First-principles data

According to DFT-r2SCAN, In3Al2P4N [#44] has a lowest optical phonon at the zone centre (negative if imaginary) of 56.79 cm⁻¹.

At the DFT-PBEsol level, GaAl4P3As2 [#160] shows a computed smallest direct gap of 1.619 eV.

At the DFT-PBEsol level, orthorhombic tridymite (silicon(IV) oxide) [#20] ([100] axis strained uniaxially by +0.8%) (remark: without LO-TO splitting) shows a top optical phonon of 1234 cm⁻¹. In experiments on unstrained SiO2 (rutile (stishovite), P42/mnm), the highest zone-centre phonon is 967 cm⁻¹ (Raman scattering).

According to rVV10+SOC, CsY2TlTe4 [#187] has a bulk modulus of 32 GPa.

According to DFT-PBEsol, Mg2CdZn2S5 [R3m] has a mean electron mass of 0.19 electron masses.

At the r2SCAN+D3(BJ) level, Al5Ga [#65] shows an energy of formation of 0.03 eV per atom.

According to DFT (LDA), ordered Hf0.5Zr1.5Cu [#99] has an energy of formation of -0.13 eV per atom.

At the PET-OMat-S (machine-learned potential) level, MgZr3 [#25] shows a volume of 22.8 Å³ per atom.

According to DFT (LDA), Na3GaI4 [#139] has a volume of 31.0 Å³ per atom.

At the r2SCAN+D3(BJ) level, TiPt2S3Se3 [#156] ((0001) in-plane biaxial strain of -1.5%) (remark: without LO-TO splitting) shows a top optical phonon of 354 cm⁻¹.

According to DFT-PBEsol, ordered Mg0.2Cd0.8Te [#119] (remark: doubtful) has a mean electronic relative permittivity of 8.320 and a long-wavelength refractive index (mean over directions) of 2.885.

At the optB86b-vdW level, Zr2Pt2Se7Te [P3m1] (+1% uniaxial strain along [1-100]) shows a computed band gap of 0.00 eV.

According to DFT-PBEsol, LaYOs4 [F-43m] has a density of 15.03 g/cm³, a mean distance to the nearest neighbour of 2.833 Å, a lattice constant a of 7.589 Å and a mean distance from the Os site to its 6 nearest neighbours of 2.683 Å.

According to r2SCAN+rVV10, Y3Co2Ga [P4/mmm] (-1.5% biaxial strain in the (001) plane) (remark: doubtful) has a net moment of 0.23 μB per atom.

At the AM05 level, Zr4AuZn3 [P4/mmm] (remark: doubtful: it includes the strain energy of another functional's geometry) shows an energy of formation of -0.33 eV per atom.

According to PET-OMat-S (machine-learned potential), Ti3Co2Cu3 [#189] has a volume of 13.5 Å³ per atom.

According to HSE06+D3(BJ), In3AlS6 [Cm] has a computed band gap of 1.48 eV.

According to DFT-PBEsol, K3La2YTe6 [#12] (remark: doubtful) has a mean electron mass of 0.49 electron masses.

According to vdW-DF2, CaIn2S3O [#8] has a computed smallest direct gap of 1.152 eV.

At the HISS level, HgPb3STe3 [#160] shows a computed smallest direct gap of 1.493 eV and a hole mass (harmonic mean over directions) of 0.267 m_e.

At the DFT-PBEsol level, LuCoC2 [#38] (+0.75% [001]/[010] shear strain) (remark: doubtful: the differences between the cells may be largely numerical noise or rounding; without LO-TO splitting) shows a top optical phonon of 1325 cm⁻¹.

According to MACE-MPA-0 (machine-learned potential), Zr4NiCu [Cmmm] has a bulk modulus of 116 GPa.

According to PET-OMAD-S (machine-learned potential), Ti2V [P-3m1] has a lowest optical phonon at the zone centre (negative if imaginary) of -113.3 cm⁻¹.

At the MS-PBEl level, magnesium boronitride [#123] (pressurized to 4 GPa) shows a volume of 10.5 Å³ per atom. Experimentally, Mg3BN3 (P63/mmc) at ambient pressure has a volume of 12.46 Å³/atom (diffraction).